Simulation summary

When Sc2O2Te (I4/mmm, no. 139) is calculated with RPBE (remark: without LO-TO splitting), the highest Γ-point phonon frequency is 522 cm^-1.
When a sheet of ordered W0.5Mo0.5S2 (in-plane uniaxial ε = -2%, ⊥ shortest lattice translation) is calculated with r²SCAN, the EA is 4.11 eV.
We ran PBE on NaPb2O6I (Fm-3m, no. 225) and found that its calculated band gap is 2.57 eV.
When Li2TaVO6 (R-3, no. 148) is calculated with PBE, the ΔH_f is -2.46 eV per atom.
We ran PBEsol on SrBeTiPb2 (P4/nmm, no. 129) ((001)-plane biaxial strain: +1.5%, cell clamped out of plane) and found that its spin polarisation in the vicinity of the Fermi level is -7.11 %.
We ran r²SCAN on Zn6GaAl3O12 (Cm) (+2% biaxial strain in the (001) plane, other dimensions held) and found that its calculated band gap is 1.90 eV.
When In3GaPAs3 (Pmm2) (-2% biaxial strain in the (001) plane) is calculated with PET-OMAD-S (machine-learned potential), the atomic volume is 25.6 Å^3/atom.
We ran r²SCAN on PbSnSSe (Pmm2, no. 25) (+3% shear deformation between [010] and [100]) (remark: without LO-TO splitting) and found that its highest Γ-point phonon frequency is 176 cm^-1.
We ran PBE+D3(BJ) on W2MoNbS8 (P-6m2, no. 187) and found that its atomic volume is 17.6 Å^3/atom.
We ran MACE-MPA-0 (machine-learned potential) on AlRhCo2 (Pmmm, no. 47) (remark: without LO-TO splitting) and found that its highest Γ-point phonon frequency is 291 cm^-1.
When RuIrCo (Imm2, no. 44) is calculated with r²SCAN, the electronic density of states near the Fermi level (within about 0.2 eV) is 1.041 states/eV per atom, the average Fermi velocity is 4.101 10⁵ m/s, the spin polarisation in the vicinity of the Fermi level is -21.62 % and the highest spin moment of any atom is 1.640 μ_B.
Experiment gives NbN (P63/mmc) a volume of 10.55 Å³/atom (diffraction). We ran r²SCAN on delta′-NbN (P63/mmc) and found that its atomic volume is 10.8 Å^3/atom.